We ran rev-vdW-DF2 on Sn2Ge2SeSTe2 [Pm] (+3% biaxial strain in the (001) plane) and found that its mean atomic volume is 28.4 A^3/atom.
When Cd2HgF6 [C2/m, monoclinic] is calculated with SevenNet-0+D3(BJ) (machine-learned potential), the mean atomic volume is 13.8 A^3/atom.
We ran rigid-ion Morse (force field) on MgZn2O3 [Imm2, orthorhombic] (at 5 GPa) and found that its mean atomic volume is 11.4 A^3/atom.
When ordered In0.25Al0.75Sb [Amm2, orthorhombic] is calculated with PBE, the mean atomic volume is 31.7 A^3/atom.
As measured, CuTe2I (P21/c) has a volume of 30.99 Å³/atom (diffraction). We ran PBE+D3(BJ) on CuTe2I [P21/c, monoclinic] (remark: doubtful: it relaxed to a cell whose proportions differ from the given one's by over 8%) and found that its mean atomic volume is 29.4 A^3/atom.
We ran MACE-MPA-0 (machine-learned potential) on GeO [Fm-3m, cubic] and found that its mean atomic volume is 13.7 A^3/atom.
When CdGa2SnO6 [P-3m1, trigonal] ((0001) biaxial strain, ε = -2%) is calculated with CHGNet 0.3.0+D3(BJ) (machine-learned potential), the mean atomic volume is 12.3 A^3/atom.
When WSi3O8 [C2, monoclinic] (uniaxial [001] strain of -1%) is calculated with PBEsol, the mean atomic volume is 16.3 A^3/atom.
When K5RbS6 [Amm2, orthorhombic] is calculated with PBE+D3, the mean atomic volume is 31.0 A^3/atom.
We ran PET-MAD-S 1.6 (machine-learned potential) on ordered Mg0.75Cd0.25F2 [Pm-3m, cubic] and found that its mean atomic volume is 10.7 A^3/atom.
We ran MACE-MPA-0 (machine-learned potential) on LaFePtSn2 [I-4m2, tetragonal] and found that its mean atomic volume is 22.6 A^3/atom.
When GaAlAsSb [R3m, rhombohedral] is calculated with PBE, the mean atomic volume is 26.7 A^3/atom.
We ran MACE-MPA-0 (machine-learned potential) on HgMnS2 [Cm] (-2.4% biaxial strain in the (001) plane) and found that its mean atomic volume is 24.0 A^3/atom.
When ordered Ge0.75Si0.25 [P-3m1, trigonal] (uniaxial [0001] strain of -0.8%) is calculated with GFN1-xTB (tight binding), the mean atomic volume is 23.6 A^3/atom.
When Ta2NbN3 [P-6, hexagonal] ((10-10) biaxial strain, ε = +1%) is calculated with PET-OMAD-S (machine-learned potential), the mean atomic volume is 11.4 A^3/atom.
In experiments on KBiO2 (C2/c), the volume is 18.92 Å³/atom (diffraction). When KBiO2 [R-3m, rhombohedral] is calculated with SevenNet-0 (machine-learned potential), the mean atomic volume is 18.0 A^3/atom.
When Ge2InSbTe5 [P3m1, trigonal] (uniaxial [1-100] strain of +1.5%) is calculated with rev-vdW-DF2, the mean atomic volume is 31.2 A^3/atom.
We ran PBEsol on InB2N2Sb [Cm, monoclinic] (at 6 GPa) and found that its mean atomic volume is 13.7 A^3/atom.
We ran MACE-MPA-0 (machine-learned potential) on FeNiTe2 [P-3m1, trigonal] ((10-10) biaxial strain, ε = -4.5%) and found that its mean atomic volume is 17.6 A^3/atom.
When TiMo5N6 [C2/m, monoclinic] is calculated with PET-OMAD-S (machine-learned potential), the mean atomic volume is 9.7 A^3/atom.
When ordered WS1.75Se0.25 [P3m1, trigonal] is calculated with r2SCAN+rVV10, the mean atomic volume is 18.4 A^3/atom.
When ordered In0.5Ga0.5As [P3m1, trigonal] is calculated with PBE, the mean atomic volume is 26.7 A^3/atom.
Experiment gives unstrained WSnO4 (Pnna) a volume of 13.65 Å³/atom (diffraction). We ran PBE on WSnO4 [P4/mmm, tetragonal] ((110) biaxial strain, ε = -1.2%) and found that its mean atomic volume is 10.6 A^3/atom.
We ran PBEsol on Pb3Si [P-6m2] and found that its mean atomic volume is 27.5 A^3/atom.